First-principles data

PtCuAsSe2 (Cmc21) by DFT-r2SCAN => bulk modulus B 106 GPa
CdIn2S4 (Fd-3m) by DFT-r2SCAN => bulk modulus B 73 GPa [experimental value: bulk modulus = 78 GPa (powder, high-pressure X-ray diffraction)]
SnZnCu2Se3S (P1) by DFT-r2SCAN => bulk modulus B 67 GPa
Sc8CN3 (R-3m) by DFT-r2SCAN => bulk modulus B 102 GPa